Compound & Space group & Case & Functional & Calculated band gap [eV] & measured \\
\hline
Sr₂Ca₆Ir & Fm-3m, cubic & (111) facet, film 19.5 angstroms in thickness & r2SCAN+SOC & 0.00 & - \\
WSe₃O₁₂ & R-3, rhombohedral & - & DD-r2SCANH & 2.46 & - \\
FePdMnNi & C2/m, monoclinic & - & PBEsol+DMFT & 0.00 & - \\
AlNbO₄ & P2/c, monoclinic & (001) facet, film 7.3 angstroms in thickness & HSE03 & 4.01 & - \\
V₂MoMn & - & (110) surface slab, roughly 8 Å in thickness, outermost Mn sites occupied by Hf & HSE06 & 0.00 & - \\
BaHfAsPO₈ & Cm, monoclinic & - & mBEEF & 5.14 & - \\
CuS₂ & R-3m, rhombohedral & - & SOGGA & 0.00 & CuS2 (Pa-3): band gap = 0 eV (a metal, no gap) \\
stannite Ag₂CdGeSe₄ & - & (100) facet, film 14.7 angstroms in thickness & HISS+SOC & 1.56 & - \\
Cu₂HfS₃ & P2₁/m, monoclinic & (010) facet, film 5.5 angstroms in thickness & optB88-vdW & 0.19 & - \\
SrMg₂InSn & I4mm, tetragonal & - & HISS & 0.00 & - \\
MgHfZrIn & Pmmm, orthorhombic & - & HSE06 & 0.00 & - \\
RhPd₄Zn₅ & P4/mmm, tetragonal & - & HISS & 0.00 & - \\
SbAsO₃ & P2₁/c, monoclinic & 2D form, 3 monolayers & HSE06+D3 & 4.77 & - \\
ordered GaP₀.₅Sb₀.₅ & Pmc2₁, orthorhombic & - & HSE06 & 0.94 & - \\
Nb₆WMo₅ & Immm, orthorhombic & (001) facet, film 13.6 angstroms in thickness & PBEsol & 0.00 & - \\
BaSr₃Pd & Cmc2₁, orthorhombic & (110) facet, film 7.4 angstroms in thickness & HSE06 & 0.00 & - \\